Simulation summary

compound  space group  system  functional  remark  volume per atom [A^3/atom]  experimental value
MgNa2SnS4  I-4  -  r²SCAN  -  25.6  -
CaPdIn6  P4/mmm  -  r²SCAN  -  25.4  -
Mg2Al2Se5  P-3m1  at 1 GPa  PET-MAD-S 1.6+D3(BJ) (machine-learned potential)  -  22.4  -
GaAl2As3  P3m1  +3.6% biaxial strain in the (0001) plane  GFN1-xTB (tight binding)  -  23.5  -
CaCuZnGe2  I-4m2  -  r²SCAN+SOC  -  18.0  -
ordered Sr3Si0.5Ge0.5O  P4/mmm  -  HSE  -  25.6  -
Rh2CoGe  I4/mmm  -  r²SCAN  doubtful: it relaxed to a cell whose proportions differ from the given one's by over 8%  13.2  -
α-cristobalite germania  -  (100) biaxial strain, ε = +0.8%  r²SCAN  -  14.9  unstrained GeO2 (P42/mnm): volume = 9.20 Å³/atom (diffraction)
BaIrGe  P4/nmm  -  r²SCAN  -  29.5  -
Pt2Al3  P-3m1  -  GGA-PBEsol  -  15.9  -
Ga2In2P3As  Cmm2  P1 order  PET-OMAD-S (machine-learned potential)  -  23.3  -
PbHfSiO5  C2/c  +1.5% biaxial strain in the (100) plane  r²SCAN  -  13.9  -
stannite copper zinc silicon sulfide  I-42m  (110) biaxial strain, ε = +0.8%  HSE  -  18.4  unstrained Cu2ZnSiS4 (Pmn21): volume = 18.26 Å³/atom (296 K, diffraction)
CuBC4N4  P-43m  +2% biaxial strain in the (110) plane  HSE  -  16.3  -
LaFBr2  P6_3/mmc  -  rev-vdW-DF2  -  26.8  -
Au3Ag4  Immm  uniaxially strained by +1.5% along [100]  r²SCAN  -  17.5  -
MnRh2SeO8  P2/m  -  r²SCAN  -  10.1  -
CO2  Pbcn  at 3 GPa  rVV10  -  12.0  CO2 (Pa-3) at ambient pressure: volume = 14.82 Å³/atom (150 K, diffraction)
Ca4AsS2Cl  I4/mmm  -  OFR2  -  23.6  -
BaLaAl2O6  P4/mmm  -  r²SCAN  -  11.4  -
ZnMn2TiO6  R3  -0.75% biaxial strain in the (0001) plane  r²SCAN  -  10.1  -
InAl4As4Sb  I-4m2  +2.4% biaxial strain in the (001) plane  GGA-PBEsol  -  25.7  -
La6PAs5  C2/m  -  r²SCAN  -  29.4  -
PbSnZn2S4  R3m  -  DFT-LDA  -  19.7  -